First-principles data

r2SCAN predicts that Cs₂KLaF₆ in P2₁/c has a volume per atom of 23 Å^3/atom.

As measured, Mo3Ru (Pm-3n) has a band gap of 0 eV (A15, a metal, no gap). r2SCAN gives Mo₃Ru in Pm-3n a theoretical band gap of 0.0 eV.

When GeSe (Pnma) is measured, the smallest direct gap is 1.15 eV (single crystal, room-temperature absorption). HSE06 predicts that GeSe in Cmcm has a theoretical minimum vertical gap between the valence and conduction bands of 1.13 eV.

r2SCAN predicts that La₄GeSe₃ in I4/mmm has a B_0 of 68 GPa.